Simulation summary

Zr3TiSi4 (Pm), -1% uniaxial strain along [010] by PET-OMAD-S (machine-learned potential) -> volume 16.6 Å³/atom
ordered AlAs0.5Sb0.5 (No. 160), at 2 GPa by PBEsol -> volume 25.3 Å³/atom
lithium indium sulfide (LiInS2) (No. 156) by PBE+D3(BJ) -> volume 22.2 Å³/atom; vs observed: LiInS2 (Pna21): volume = 22.43 Å³/atom (diffraction)
face-centered cubic iridium by r2SCAN -> volume 14.3 Å³/atom; vs observed: volume = 14.15 Å³/atom (diffraction)